First-principles data

With DFT (r2SCAN), we obtain for ordered HgSe0.2Te0.8 (space group I4/mmm) a calculated band gap of 0.0 eV.

Calculations on ordered WSe0.75Te1.25 (space group Pm) (+1.5% (001) biaxial strain) with DFT (LDA) yield a density of states within about 0.4 eV of the Fermi level of 0.285 states/eV per atom.

With DFT (PBEsol), we obtain for HfMn (space group Pm-3m) a magnetic moment of 0.4 μB/atom.

With HSE06@PBE, we obtain for SrMgH4 (space group Cmc21) (at 2 GPa) a calculated band gap of 3.6 eV.

Calculations on Ca3Ga2N4 (space group C2/c) with DFT (PBE) yield an electron effective mass of 0.24 m_e.

With DFT (PBE), we obtain for HfSnO4 (space group P-4m2) (remark: doubtful: the cell is unstable against strain in DFT) an elastic constant C11 of 284.0 GPa, an elastic constant C12 of 228.5 GPa, an elastic constant C13 of 63.07 GPa, an elastic constant C33 of 220.4 GPa and an elastic constant C44 of -229.0 GPa.

Calculations on Mg2TlAl (space group F-43m) (on the lattice of Mg2TlIn) with DFT (PBE) (remark: doubtful) yield a mean Fermi velocity of 9.228 10⁵ m/s.

Calculations on ScNbO4 (space group I-4m2) with DFT (PBEsol) (remark: without LO-TO splitting) yield a highest zone-center phonon of 655 cm-1.

With PET-MAD-S 1.6 (machine-learned potential), we obtain for AlN (space group F-43m) a shear modulus (Hill average) of 132.3 GPa, a Young's modulus (Hill average) of 322.6 GPa, an elastic constant C11 of 292.0 GPa, an elastic constant C12 of 141.5 GPa, an elastic constant C44 of 192.9 GPa and a Poisson's ratio (Hill average) of 0.220. Experimentally, AlN (P63mc) has a shear modulus of 131 GPa. Experimentally, AlN (hexagonal, P63mc) has a Young's modulus of 350 GPa (ceramic) and a Poisson's ratio of 0.25 (ceramic).

Calculations on OsTcO6 (space group P4/mmm) (at 16 GPa) with RPBE yield a volume of 13 Å³/atom.

Calculations on Li4CaB2O6 (space group Pnnm) with HSE06@PBE yield a calculated band gap of 6.5 eV.

Calculations on In2AlGaN3As (space group Cm) with DFT (r2SCAN) (remark: without LO-TO splitting) yield a highest zone-center phonon of 652 cm-1.

With PBE+U, we obtain for Mn3Al2VO8 (space group C2/m) a volume of 11 Å³/atom.

Calculations on Ni3Sn4 (space group C2/m) (-0.5% uniaxial strain parallel to [010]) with PET-MAD-S 1.6 (machine-learned potential) yield a volume of 18 Å³/atom. In the lab, unstrained Ni3Sn4 (C2/m) shows a volume of 17.86 Å³/atom (diffraction).

Calculations on VS (space group Cmcm) (on the lattice of VSe) with RPBE yield a magnetic moment of 0.0 μB/atom.

With DFT (PBEsol), we obtain for MnRh (space group Pm-3m) a volume of 13 Å³/atom. Experimentally, it has a volume of 14.10 Å³/atom (diffraction).

With EAM (force field), we obtain for AgCo2Ni (space group P4mm) (remark: without LO-TO splitting) a highest zone-center phonon of 278 cm-1.

With MACE-MPA-0 (machine-learned potential), we obtain for CdCo3O4 (space group Pm) (remark: not the ground state) a shear modulus (Hill average) of 34.40 GPa and a Young's modulus (Hill average) of 95.10 GPa.

With SevenNet-0 (machine-learned potential), we obtain for Zn2HgSeTe2 (space group P3m1) (remark: without LO-TO splitting) a highest zone-center phonon of 174 cm-1.

With rigid-ion Morse (force field), we obtain for ZnSnO3 (space group C2/m) a volume of 12 Å³/atom.

Calculations on ordered Sn1.5Ge2.5C (space group Imm2) (biaxially strained by +3% in the (001) plane, cell otherwise fixed) with DFT (PBE) yield an energy relative to the unstrained cell of 17.28 meV/atom and a mean in-plane stress, positive in tension of 4.021 GPa.

With RPBE, we obtain for SrSi2 (space group P-3m1) a density of states within about 0.2 eV of the Fermi level of 0.193 states/eV per atom and a mean Fermi velocity of 6.040 10⁵ m/s.

With MACE-MPA-0 (machine-learned potential), we obtain for YSc2InN4 (space group Pmmm) (+3% biaxial strain in the (100) plane) an energy relative to the unstrained cell of 25.98 meV/atom and a mean in-plane stress, positive in tension of 10.30 GPa.

With DFT (LDA), we obtain for Fe3Co4PtNi4 (space group Pmm2) a density of states within about 0.4 eV of the Fermi level of 1.062 states/eV per atom, a spin polarisation near the Fermi level of -19.80 % and a largest spin moment on one atom of 2.623 μB.